DFT results

SnSiO4 [Cmmm] by DFT (PBE) (remark: doubtful: it includes the strain energy of another functional's geometry) => E_form -1.86 eV atom⁻¹
orthorhombic ordered ScTa₀.₅Nb₀.₅N₂O [Amm2, no. 38] by DFT (PBE) => E_form -1.87 eV atom⁻¹
NbW2MoSe8 [P-6m2] by r2SCAN+D3(BJ) => E_form -0.73 eV atom⁻¹
β-Si₃N₄ [P6₃/m, no. 176] by DFT-LDA (remark: doubtful: it includes the strain energy of another functional's geometry) => E_form -1.49 eV atom⁻¹; vs experimental value: formation enthalpy -828 kJ/mol (powder, 298.15 K, fluorine combustion calorimetry)
monoclinic PbSnSi₃Ge₅ [Cm, no. 8] by DFT (PBEsol) => E_form 0.11 eV atom⁻¹
Ta2TiVSi8 [Cm] by DFT (PBE) (remark: doubtful: it includes the strain energy of another functional's geometry) => E_form -0.35 eV atom⁻¹
antiperovskite PbCa₃O [Pm3̄m, no. 221] by DFT-LDA => E_form -1.80 eV atom⁻¹
monoclinic ordered Hf₀.₅Ti₀.₅SnS₄ [C2/m, no. 12] by DFT-LDA => E_form -1.02 eV atom⁻¹
tetragonal Ta₂HfC₃ [I4/mmm, no. 139] by r2SCAN meta-GGA => E_form -0.89 eV atom⁻¹
TaNbN2 [P321] by DFT (PBEsol) => E_form -1.37 eV atom⁻¹
monoclinic PdTiSi₂ [P2₁/m, no. 11] by DFT (PBEsol) (remark: doubtful: it includes the strain energy of another functional's geometry) => E_form -0.55 eV atom⁻¹
spinel Al₂CdS₄ [Fd3̄m, no. 227] by DFT-LDA (remark: doubtful: it includes the strain energy of another functional's geometry) => E_form -1.13 eV atom⁻¹
orthorhombic LiK₂P [Cmcm, no. 63] by PET-OMat-S (machine-learned potential) => E_form -0.39 eV atom⁻¹
monoclinic Na₂CO₃ by r2SCAN meta-GGA => E_form -1.89 eV atom⁻¹; vs experimental value: formation enthalpy -1131 kJ/mol (298 K)
wurtzite AlP [P63mc] by PBE+D3 (remark: doubtful: it includes the strain energy of another functional's geometry) => E_form -0.70 eV atom⁻¹; vs experimental value: AlP (zinc blende, F-43m): formation enthalpy -167 kJ/mol (298 K)
tetragonal NbCrO₄ [I4₁md, no. 109] by DFT (PBE) (remark: doubtful: it includes the strain energy of another functional's geometry) => E_form -2.38 eV atom⁻¹